Simulation summary

With optPBE-vdW, we obtain for the yttrium ruthenium zinc carbide YRu2Zn2C (P4/mmm, #123) a V/N of 15 Å^3/atom.
Calculations on ScIr2Ga intermetallic (Fm-3m, #225) (-1% isotropic strain within the (110) plane) with DFT-PBEsol yield a min. optical phonon freq. at Γ (imag. as negative) of 155.9 cm⁻¹.
With DFT-HSE06, we obtain for MgPd2 intermetallic (Fd-3m, #227) (remark: doubtful: it includes the strain energy of another functional's geometry) a heat of formation of -0.5 eV atom⁻¹.
Calculations on B19 TiPt (Pmma) (+4.5% uniaxial strain along [001]) with LAK yield a density of states N(E) averaged over approximately EF ± 0.2 eV of 0.864 states/eV per atom, a Fermi velocity averaged over the Fermi surface of 3.494 10⁵ m/s, an E_strain of 22.80 meV/atom and a uniaxial tensile stress (negative in compression) of 9.640 GPa.
Calculations on Cr3Si-type Nb3Rh with optB88-vdW yield a density of states N(E) averaged over approximately EF ± 0.2 eV of 0.845 states/eV per atom.
With HSE06+D3(BJ), we obtain for the niobium selenide Nb2Se (P4/nmm, #129) a density of states N(E) averaged over approximately EF ± 0.4 eV of 0.395 states/eV per atom.
With PET-OMat-S (machine-learned potential), we obtain for Hf3Zn2Ga (P4/mmm) a V/N of 18 Å^3/atom.
Calculations on the nickel indium carbide Ni6In2C (Fm-3m, #225) with HSEsol yield a calculated band gap of 0.0 eV.
With B3PW91, we obtain for Sc2GeSb2Te7 (P-3m1, #164) (ε_biax = +2% in the (0001) plane, all other strains zero) a calculated smallest direct gap of 1.438 eV.
Calculations on the cesium rubidium bromide CsRb2Br3 (P-3m1, #164) with DFT (LDA) (remark: doubtful: it includes the strain energy of another functional's geometry) yield a heat of formation of -2.0 eV atom⁻¹.
Calculations on LiRuF6 (P312) (+1% biaxial strain in the (11-20) plane) with CHGNet 0.3.0 (machine-learned potential) yield a V/N of 13 Å^3/atom.
With WC, we obtain for wurtzite GaN (P6_3mc, #186) (+1% isotropic strain within the (10-10) plane) (remark: without LO-TO splitting) a maximum zone-center phonon frequency (no LO-TO splitting) of 661 cm⁻¹. In the lab, unstrained GaN (P63mc) shows a highest zone-centre phonon of 692 cm⁻¹ (300 K, inelastic x-ray scattering).
With vdW-DF3-opt2, we obtain for the niobium boride NbB3 (R-3m, #166) a heat of formation of -0.4 eV atom⁻¹.
Calculations on the beryllium zinc lead telluride BeZnPbTe3 (Cc, #9) with DFT-HSE06 yield a calculated band gap of 1.6 eV.
With DFT-r2SCAN, we obtain for Ba4CuPdO6 (C2/m) (remark: without LO-TO splitting) a maximum zone-center phonon frequency (no LO-TO splitting) of 481 cm⁻¹.
With DFT-PBEsol, we obtain for Mg4GeSe3S2 (Cm) a calculated density of 4.005 g/cm^3, a ⟨dNN⟩ of 2.628 angstrom, a lattice parameter a of 12.01 angstrom, a b lattice parameter of 5.410 angstrom, a c-axis lattice parameter of 8.495 angstrom and a β angle of the conventional unit cell of 135.0 degrees.
With DFT-HSE06, we obtain for the molybdenum nitride Mo3N (P6_322, #182) a calculated band gap of 0.0 eV.
With DFT-PBEsol, we obtain for CuAgB2S4 (I-4, #82) a calculated band gap of 1.8 eV.
With DFT-r2SCAN, we obtain for scheelite-type CaMoO4 (I41/a) a calculated density of 4.274 g/cm^3, a ⟨dNN⟩ of 1.888 angstrom, a lattice parameter a of 5.226 angstrom, a c-axis lattice parameter of 11.38 angstrom and a Ca–neighbour distance averaged over the 8 closest atoms of 2.454 angstrom. In the lab, CaMoO4 (I41/a) shows a density of 4.23 g/cm³ (powellite) and a = 5.24, c = 11.46 Å (H0_4).
Calculations on the lanthanum rhodium arsenide LaRhAs (I4_1md, #109) with DFT-r2SCAN (remark: without LO-TO splitting) yield a maximum zone-center phonon frequency (no LO-TO splitting) of 243 cm⁻¹.
With DFT-r2SCAN, we obtain for La2AsTe (R3m, #160) a density of states N(E) averaged over approximately EF ± 0.2 eV of 0.654 states/eV per atom, a Fermi velocity averaged over the Fermi surface of 3.105 10⁵ m/s, a direction-averaged Drude plasma frequency of 2.593 eV, an intraband plasma energy for polarisation parallel to the basal plane of 3.046 eV, a bare c-axis plasma frequency ωp,c of 1.272 eV and a direction-averaged ρλ of 25.95 10⁻¹⁶ Ω m².
With DFT-r2SCAN, we obtain for the calcium gold arsenide Ca2AuAs (R3m, #160) a V/N of 28 Å^3/atom.
With DFT-HSE06, we obtain for Ba2CdIn intermetallic (Fm-3m, #225) (same cell size and shape as Ba2ZnIn) (remark: without LO-TO splitting) a maximum zone-center phonon frequency (no LO-TO splitting) of 95 cm⁻¹.
With DFT-r2SCAN, we obtain for CdAg5 (P4/mmm) a calculated density of 10.15 g/cm^3, a ⟨dNN⟩ of 2.894 angstrom, a lattice parameter a of 2.979 angstrom, a c-axis lattice parameter of 12.02 angstrom and a ⟨d⟩ from the Cd site to its 12 NNs of 2.962 angstrom.
With optB86b-vdW, we obtain for ordered Cd0.25Hg0.75O (Pm, #6) (-2% isotropic strain within the (010) plane) a V/N of 15 Å^3/atom.
Calculations on TaVIr2 intermetallic (I-4m2, #119) with WC yield a calculated band gap of 0.0 eV.
With DFT (LDA), we obtain for Sc5Co4Ni (P4/mmm) a net magnetic moment μ of 0.0 Bohr magnetons per atom.
With DFT-r2SCAN, we obtain for Ti2HgI4 (C2/m) a calculated density of 5.359 g/cm^3, a ⟨dNN⟩ of 2.928 angstrom, a lattice parameter a of 19.95 angstrom, a b lattice parameter of 3.740 angstrom, a c-axis lattice parameter of 6.680 angstrom and a β angle of the conventional unit cell of 91.45 degrees.
With vdW-DF2, we obtain for SrMg5 (P6/mmm) (remark: without LO-TO splitting) a maximum zone-center phonon frequency (no LO-TO splitting) of 266 cm⁻¹.
With HISS+SOC, we obtain for InGaSTe (P-3m1, #164) a calculated smallest direct gap of 0.437 eV.
Calculations on NaBaCaAgBr6 (R3, #146) with PET-OMat-S (machine-learned potential) (remark: doubtful: the cell and its end members may not have kept one structure) yield a mixing energy relative to NaCa2AgBr6 and NaBa2AgBr6 in the R3 structure of 4.409 meV/atom.
With MACE-MPA-0 (machine-learned potential), we obtain for the cadmium zinc tin arsenide CdZnSn2As4 (I-4, #82) (pressurized to 3 GPa) a min. optical phonon freq. at Γ (imag. as negative) of 40.32 cm⁻¹.